DFT results

Within r2SCAN+rVV10, CrAsO4 (I41md) is found to have a largest atomic magnetic moment of 2.30 Bohr magnetons, a net magnetization of 0.00 T and an E(lowest non-FM order) − E(FM) of -21 meV per magnetic atom. U2BN (P-3m1) was studied in r2SCAN meta-GGA, where its largest atomic magnetic moment equals 1.52 Bohr magnetons, its net magnetization equals 0.00 T, its abs(P(EF)) equals 0.0 % and its E(lowest non-FM order) − E(FM) equals -4.5 meV per magnetic atom. Mg2CoO3 (Immm) was studied in r2SCAN+U, where its largest atomic magnetic moment equals 2.60 Bohr magnetons, its net magnetization equals 0.00 T and its E(lowest non-FM order) − E(FM) equals -32 meV per magnetic atom. MnLi2OS (I212121) was studied in r2SCAN meta-GGA, where its largest atomic magnetic moment equals 3.79 Bohr magnetons, its net magnetization equals 0.00 T and its E(lowest non-FM order) − E(FM) equals -183 meV per magnetic atom. Within r2SCAN meta-GGA, Ir4Ni (Immm) (remark: the magnetic order is undecided) is found to have a largest atomic magnetic moment of 0.39 Bohr magnetons, a net magnetization of 0.00 T, an abs(P(EF)) of 0.0 % and an E(lowest non-FM order) − E(FM) of -3 meV per magnetic atom. Within r2SCAN meta-GGA, MgMn2N2 (C2/m) is found to have a largest atomic magnetic moment of 2.94 Bohr magnetons, a net magnetization of 0.00 T and an abs(P(EF)) of 0.0 %. monoclinic NiNaO2 was studied in HSE06 hybrid DFT, where its largest atomic magnetic moment equals 0.87 Bohr magnetons, its net magnetization equals 0.30 T and its E(lowest non-FM order) − E(FM) equals 0.0 meV per magnetic atom. In the lab, it shows an ordered moment of 1 μB (monoclinic Jahn-Teller distorted layered structure, powder, for Ni, neutron diffraction). Be11Ni2Ti5 (R-3m) was studied in r2SCAN meta-GGA, where its largest atomic magnetic moment equals 0.76 Bohr magnetons, its net magnetization equals 0.28 T, its abs(P(EF)) equals 25 % and its E(lowest non-FM order) − E(FM) equals 80 meV per magnetic atom. NaFeTe2O6 (P21/c) was studied in r2SCAN meta-GGA, where its largest atomic magnetic moment equals 3.94 Bohr magnetons, its net magnetization equals 0.00 T and its E(lowest non-FM order) − E(FM) equals -10.8 meV per magnetic atom. Cr2NiO4 (C2/m) was studied in r2SCAN meta-GGA, where its largest atomic magnetic moment equals 2.39 Bohr magnetons and its net magnetization equals 0.16 T. As measured, Cr2NiO4 (Fddd) has an ordered moment of 1.83 μB (for Ni, 2 K, neutron powder diffraction). As measured, Cr2NiO4 (spinel, Fd-3m) has a saturation moment per atom of 0.0457 μB. Within r2SCAN meta-GGA, U3O6F (P21/m) is found to have a largest atomic magnetic moment of 1.68 Bohr magnetons, a net magnetization of 0.47 T and an E(lowest non-FM order) − E(FM) of 20 meV per magnetic atom. FeO2H (R3m) was studied in r2SCAN+rVV10, where its largest atomic magnetic moment equals 3.83 Bohr magnetons, its net magnetization equals 0.00 T and its E(lowest non-FM order) − E(FM) equals -86 meV per magnetic atom. Experimentally, FeO2H (α (goethite), Pnma) has an ordered moment of 4 μB (for Fe). Experimentally, FeO2H (goethite, Pnma) has a saturation magnetisation of 0.0025 T (weak parasitic ferromagnetism, approximate). Within r2SCAN+U, Na3Fe6O10 (C2/c) is found to have a largest atomic magnetic moment of 4.00 Bohr magnetons, a net magnetization of 1.19 T and an E(lowest non-FM order) − E(FM) of -26 meV per magnetic atom. NiVSi (Pnma) was studied in r2SCAN meta-GGA, where its largest atomic magnetic moment equals 1.33 Bohr magnetons, its net magnetization equals 0.00 T, its abs(P(EF)) equals 0.0 % and its E(lowest non-FM order) − E(FM) equals -40 meV per magnetic atom. Within r2SCAN meta-GGA, CaGd2O4 (Cmcm) is found to have a largest atomic magnetic moment of 6.83 Bohr magnetons, a net magnetization of 0.00 T and an E(lowest non-FM order) − E(FM) of -3 meV per magnetic atom. Ir6Mn7 (I4/mmm) was studied in r2SCAN meta-GGA, where its largest atomic magnetic moment equals 3.62 Bohr magnetons, its net magnetization equals 0.00 T, its abs(P(EF)) equals 0.0 % and its E(lowest non-FM order) − E(FM) equals -238.4 meV per magnetic atom.